Simulation summary

Crystal & Space group & Case & Method & Remark & Result & experiment \\
\hline
rhombohedral ScAlCO & R-3m, #166 & - & DFT-LDA & doubtful: it includes the strain energy of another functional's geometry & E$_{form}$ -1.9 eV atom⁻¹ & - \\
tetragonal Sc$_3$RuPt$_2$ & P4/mmm, #123 & - & r2SCAN+D3(BJ)+SOC & - & N(E) within ~0.4 eV of E$_F$ 0.359 states/eV per atom & - \\
trigonal CsPdO$_6$Br & P312, #149 & - & DFT (PBEsol) & - & average electron effective mass 1.51 mₑ & - \\
monoclinic Mg$_7$S$_2$Se$_2$Te$_3$ & C2/m, #12 & - & DFT (PBEsol) & - & direction-averaged hole mass m$_h$ (harmonic mean) 0.391 mₑ & - \\
cubic Rb$_3$SO$_4$F & P-43m, #215 & - & vdW-DF3-opt2 & without LO-TO splitting & maximum zone-center phonon frequency (no LO-TO splitting) 1046 1/cm & - \\
tetragonal ZnSiSb$_2$ & I-42d, #122 & (100) plane strained biaxially by +1%, remaining dimensions unchanged & DFT (PBEsol) & - & min. optical phonon freq. at Γ (imag. as negative) 54.72 1/cm & - \\
Ca4AsS2Cl & I4/mmm & - & DFT (PBEsol) & - & elastic constant C$_{33}$ 98.95 GPa; elastic constant C$_{44}$ 27.33 GPa; ν (Hill average) 0.222; polycrystalline longitudinal sound velocity 5.748 km/s; polycrystalline shear wave velocity 3.436 km/s; Debye temperature derived from elastic moduli 395.0 K & - \\
hexagonal bismuth selenobromide & P6$_3$mc, #186 & - & vdW-DF-cx & - & mean atomic volume 31 A^3/atom & - \\
rhombohedral Zn$_5$Se$_4$Te & R3m, #160 & - & PET-OMAD-S (machine-learned potential) & - & Hill-averaged shear modulus G$_H$ 26.13 GPa; Young's modulus (Voigt–Reuss–Hill average) 68.21 GPa; elastic constant C$_{11}$ 99.27 GPa; elastic constant C$_{12}$ 40.62 GPa; elastic constant C$_{13}$ 34.37 GPa; elastic constant C$_{33}$ 108.2 GPa & - \\
Ta2Pd & I4/mcm & - & PET-MAD-S 1.6 (machine-learned potential) & - & Hill-averaged shear modulus G$_H$ 43.14 GPa; Young's modulus (Voigt–Reuss–Hill average) 120.5 GPa; total-energy difference E − E_P4/nmm 149.6 meV per atom; ν (Hill average) 0.397; polycrystalline longitudinal sound velocity 4.109 km/s; polycrystalline shear wave velocity 1.699 km/s & - \\
monoclinic MgWS$_4$ & P2/c, #13 & (100) plane strained biaxially by -3% & BLYP & - & total energy per atom referenced to zero strain 12.79 meV per atom; mean in-plane stress σ$_∥$ (positive = tensile) -3.140 GPa & - \\
AlBNP & Pmm2 & -2% biaxial strain in the (010) plane & DFT-LDA & - & N(E) within ~0.2 eV of E$_F$ 0.166 states/eV per atom; average Fermi velocity 8.545 10⁵ m/s; mean in-plane stress σ$_∥$ (positive = tensile) -3.595 GPa & - \\
tetragonal B$_2$PAs & P-4m2, #115 & (100) plane strained biaxially by +1.5%, remaining dimensions unchanged & r2SCAN meta-GGA & without LO-TO splitting & maximum zone-center phonon frequency (no LO-TO splitting) 747 1/cm & - \\
InGa2AlSb4 & I-4 & - & r2SCAN meta-GGA & without LO-TO splitting & maximum zone-center phonon frequency (no LO-TO splitting) 301 1/cm & - \\
Al3N2P & I-4m2 & - & PET-OMAD-S (machine-learned potential) & - & min. optical phonon freq. at Γ (imag. as negative) 179.0 1/cm & - \\
rhombohedral NaBa$_2$CsCl$_6$ & R3, #146 & - & PET-MAD-S 1.6+D3(BJ) (machine-learned potential) & without LO-TO splitting & maximum zone-center phonon frequency (no LO-TO splitting) 229 1/cm & - \\
Ruddlesden–Popper K$_2$SrTa$_2$O$_7$ & - & - & SCAN+rVV10 & - & calculated electronic band gap 2.5 eV & optical gap = 3.8 eV (roughly, at an unstated temperature, by diffuse reflectance, on a powder) \\
tetragonal IrRu$_2$ & I4/mmm, #139 & lattice parameters set to IrPt$_2$ values & r2SCAN meta-GGA & doubtful & bulk resistivity at room temperature 19 μΩ cm & - \\
trigonal Be$_3$Zn$_3$S$_5$Se & P3m1, #156 & (0001) plane strained biaxially by +2%, remaining dimensions unchanged & r2SCAN meta-GGA & - & min. optical phonon freq. at Γ (imag. as negative) 47.82 1/cm; mean clamped-ion dielectric constant 5.274; orientationally averaged refractive index in the long-wavelength limit 2.296; Δn (n$_e$ − n$_o$) 0.010 & - \\
BaGa4 & I4/mmm & - & MS-B86bl & - & E$_{form}$ -0.5 eV atom⁻¹ & - \\
rhombohedral GaAlN$_2$ & R-3m, #166 & at 16 GPa & HSE06 hybrid DFT & - & calculated lowest direct band-gap energy E$_{dir}$ 4.864 eV & - \\
tetragonal silver tetraiodomercurate & P-42m, #111 & - & r2SCAN+D3(BJ)-ATM & - & E$_{form}$ -0.5 eV atom⁻¹ & - \\
Zn2Cd2SSe2Te & P1 & - & PET-OMat-S (machine-learned potential) & - & polycrystalline shear wave velocity 1.983 km/s; Debye temperature derived from elastic moduli 220.1 K & - \\
Rh2CoNi & C2/m & - & SevenNet-l3i5 (machine-learned potential) & - & mean atomic volume 13 A^3/atom & - \\